When the (110) surface of rock-salt PbSe (Fm-3m) (4.4 Å film) is calculated with DFT-r2SCAN, the E_vac − E_VBM is 5.0 eV. We ran DFT (LDA) on a (110)-oriented cubic Ru2TaSc surface (Fm-3m, no. 225) (d_slab = 8.9 Å) (remark: doubtful) and found that its electronic DOS g(E_F) is 0.532 states/eV per atom. When monoclinic HgCdS2 (Cm, no. 8) is calculated with DFT (LDA) (remark: doubtful: it includes the strain energy of another functional's geometry), the E_f is -0.5 eV atom⁻¹. We ran SevenNet-l3i5 (machine-learned potential) on monoclinic Sn3GeO8 (P2/m, no. 10) and found that its cell volume per atom is 12 Å^3/atom. When a neutral Ge vacancy in monoclinic GeSi2N4 (P21/m, no. 11) (28 atoms per supercell) is calculated with DFT (LDA) (remark: doubtful: the moment doesn't fit the electron count, so bands are partly filled on this k-mesh), the calculated widest band gap in the vicinity of the Fermi level is 3.406 eV and the calculated HOMO-LUMO gap is 0.000 eV. We ran DFT (LDA) on a (001)-oriented monoclinic PdAs2 surface (C2/c, no. 15) (d_slab = 5.3 Å) and found that its mean nearest-neighbour distance is 2.406 angstrom, its film thickness measured between the outermost atomic centers is 4.252 angstrom and its shortest interatomic distance is 2.393 angstrom. We ran DFT-r2SCAN on a sheet of Sn2SSe3 (Pc) (2 layers) (remark: doubtful) and found that its conduction band minimum below the vacuum level is 5.2 eV. Measurements on MnCaSi (P4/nmm) find an ordered moment of 3.27 μB (powder, for Mn, neutron diffraction). We ran DFT (LDA) on tetragonal MnCaSi (P4/nmm, no. 129) and found that its density of states within about 0.4 eV of the Fermi energy is 0.717 states/eV per atom, its electron spin polarization in an energy window around E_F is -22.96 % and its largest on-site spin moment is 2.330 μB. When a (110)-oriented orthorhombic TiHfGe2Si2 surface (F222, no. 22) (d_slab = 6.5 Å) is calculated with DFT-PBEsol, the density of states within about 0.2 eV of the Fermi energy is 0.461 states/eV per atom. We ran DFT-PBE on a (11-20)-oriented rhombohedral TaTiC surface (R3m, no. 160) (d_slab = 6.2 Å) (remark: doubtful: it includes the strain energy of another functional's geometry) and found that its specific surface energy is 3.3 J/m². Experimentally, CdTe (F-43m) has a band gap of 1.5 eV (zinc blende). We ran PBEsol+D3(BJ) on zinc blende CdTe (F-43m, no. 216) and found that its calculated electronic band gap is 0.6 eV. We ran DFT-PBEsol on a (100)-oriented orthorhombic RuB2 surface (Pmmn, no. 59) (d_slab = 5.7 Å) and found that its density of states within about 0.2 eV of the Fermi energy is 0.357 states/eV per atom. We ran EAM (force field) on orthorhombic CuPtCo2 (Pmmm, no. 47) and found that its Hill-averaged shear modulus G_H is 53.02 GPa, its isotropic Young's modulus in the Voigt–Reuss–Hill (VRH) scheme is 144.6 GPa, its ν (Hill average) is 0.363, its polycrystalline longitudinal sound velocity is 4.338 km/s, its v_t (polycrystal) is 2.011 km/s and its Debye temperature (elastic) is 295.2 K. Experimentally, FeSb2 (Pnnm) has a volume of 20.32 Å³/atom (diffraction). We ran DFT-r2SCAN on orthorhombic FeSb2 (Pnnm, no. 58) and found that its cell volume per atom is 20 Å^3/atom. When a (010)-oriented orthorhombic Cd3SeTe2 surface (Imm2, no. 44) (d_slab = 6.7 Å) is calculated with HSE06@PBE, the E_vac − E_VBM is 5.9 eV. When Nb substituting for Ti (site 2 of 2) in HfTi3O8 (Immm) (1 in 9) is calculated with PW91 (remark: doubtful: it includes the strain energy of another functional's geometry), the energy of substitution is 1.6 eV. We ran HSEsol on monoclinic GaIn3TeSe3 (Cm, no. 8) and found that its calculated electronic band gap is 0.9 eV. We ran DFT-HSE06 on a (11-20)-oriented rhombohedral TiCs2Cl3Br3 surface (R3m, no. 160) (d_slab = 14.8 Å) and found that its conduction band minimum below the vacuum level is 4.4 eV. When neutral H in an interstitial position in cubic Pt (Fm-3m, no. 225) (27 atoms per supercell) is calculated with DFT-PBEsol (remark: doubtful), the density of states within about 0.4 eV of the Fermi energy is 1.413 states/eV per atom. When a neutral Si vacancy (site 3 of 3) in rhombohedral Ge5Si3 (R3m, no. 160) (silicon-rich, 32 atoms/cell) is calculated with PET-OMAD-S (machine-learned potential), the energy of formation is 2.2 eV. When neutral interstitial Re in orthorhombic ReMoS2Te2 (Imm2, no. 44) (24 atoms per supercell) is calculated with DFT-r2SCAN, the density of states within about 0.4 eV of the Fermi energy is 0.345 states/eV per atom. We ran DFT-r2SCAN on a (100)-oriented tetragonal ZrHfSr2O6 surface (I4/m, no. 87) (d_slab = 8.6 Å) and found that its conduction band minimum below the vacuum level is 1.9 eV. When a (100)-oriented tetragonal WNbO4 surface (P-421m, no. 113) (d_slab = 4.9 Å) is calculated with DFT-PBEsol, the density of states within about 0.2 eV of the Fermi energy is 0.454 states/eV per atom. When the (010) surface of BaCa2F6 (Immm) (5.8 Å film) is calculated with PBE+D3 (remark: doubtful: it includes the strain energy of another functional's geometry), the specific surface energy is 0.9 J/m².